Calculated properties

## NaAgHgSiSeTe3 [P1]
r2SCAN results
average electron effective mass: 0.15 m_e

## VTl₃Se₃S [R3m, No. 160]
PBEsol results
m_h* (harmonic average over directions): 0.709 m_e
shear modulus (VRH average): 8.47 GPa
Young's modulus E in the Hill approximation: 23.03 GPa
maximum phonon frequency at Γ (simulation cell): 465.3 cm⁻¹
mixing enthalpy with respect to I-43m Tl₃VS₄ and I-43m Tl₃VSe₄: -1.388 meV per atom
Poisson's ratio (Hill): 0.360

## Zn₂Pb₃Se₂Te₃ [R3m, No. 160]
HSE06 results
average electron effective mass: 0.47 m_e

## Mg3BeO4 [Cm]
PBEsol results
ε_∞ (isotropic average): 3.080
zero-frequency electronic refractive index (directional average): 1.755

## W₇Ti₂ [P-3m1, No. 164]
HSE06 results
remark: doubtful: it includes the strain energy of another functional's geometry
E_f: -0.05 eV/atom

## Ti3Ga [I4/mmm]
r2SCAN results
intrinsic resistivity at 300 K: 38.9 μΩ-cm

## Zn₂Be₂Te₃S [Pm, No. 6]
r2SCAN results
ε_∞ (isotropic average): 7.022
zero-frequency electronic refractive index (directional average): 2.650

## InPd₂Gd [Fm-3m, No. 225], +2% biaxial strain parallel to (001)
HSE06 results
remark: without LO-TO splitting
highest-frequency Γ mode without LO–TO splitting: 141 cm⁻¹

## Al₂Ba₂Se₅ [P-3m1, No. 164]
rVV10 results
mean atomic volume: 31.3 Å³ per atom

## Pt₈Co [I4/mmm, No. 139], (001) in-plane biaxial strain of +1.5%, no out-of-plane cell relaxation
PBEsol results
lowest zone-center optical phonon frequency (negative if imaginary): 86.88 cm⁻¹

## LuSbO₄ [I4₁/a, No. 88]
r2SCAN results
E_f: -2.55 eV/atom

## MoW₂Ta₂N₅ [P3m1, No. 156]
PBEsol results
stiffness matrix element C33: 766.9 GPa
stiffness matrix element C44: 155.7 GPa
Poisson's ratio (Hill): 0.272
longitudinal acoustic velocity (polycrystalline average): 6.692 km/s
aggregate shear-wave velocity V_S: 3.744 km/s
θ_D^el: 571.0 K

## Rb₄HICl₂ [Cmmm, No. 65]
HSE06 results
remark: doubtful: it includes the strain energy of another functional's geometry
mixing enthalpy with respect to Cmmm Rb₄HCl₃ and Cmmm Rb₄HI₃: 4.860 meV per atom

## SnAgBa [Imm2, No. 44]
PBEsol results
calculated band gap: 0.00 eV

## Ba2WO5 [Pnma], +1% uniaxial strain along [001]
DSH results
calculated minimum direct energy gap: 5.552 eV
experiment: unstrained Ba2WO5 (Pnma): band gap 3.9 eV (powder, UV-vis diffuse reflectance)

## Cu₃Pt [Pm-3m, No. 221]
mBEEF results
mean atomic volume: 12.3 Å³ per atom